Simulation summary

When Mg2Zr2Mn (space group I4/mmm) (-1% [110] uniaxial strain) is calculated with DFT (PBEsol), the calculated VBM–CBM gap is 0.00 eV.
We ran hybrid DFT (HSE06) on MgHfN2 (space group P3m1) and found that its calculated VBM–CBM gap is 3.48 eV.
We ran AM05 on Mg2PN3 (space group Cmc21) (-1.2% uniaxial strain along [010]) and found that its calculated VBM–CBM gap is 3.85 eV. In experiments on unstrained Mg2PN3 (Cmc21), the band gap is 5.3 eV (powder, N K-edge X-ray emission and absorption spectroscopy).
When Al5As4Sb (space group I-4) (+2.25% uniaxial strain along [001], other dimensions held) is calculated with MS2, the calculated VBM–CBM gap is 1.65 eV.
When Co2BiO6 (space group P-31m) is calculated with optB86b-vdW+SOC, the calculated VBM–CBM gap is 0.00 eV.
When LaScOS2 (space group P4/nmm) is calculated with r2SCAN0, the calculated VBM–CBM gap is 1.69 eV.
We ran mBEEF on Ti2Ag2ZnF14 (space group C2/m) and found that its calculated VBM–CBM gap is 0.35 eV.
We ran vdW-DF on Ta5CoRu5Pt (space group Imm2) (under +6.75% shear between [010] and [001]) and found that its calculated VBM–CBM gap is 0.00 eV.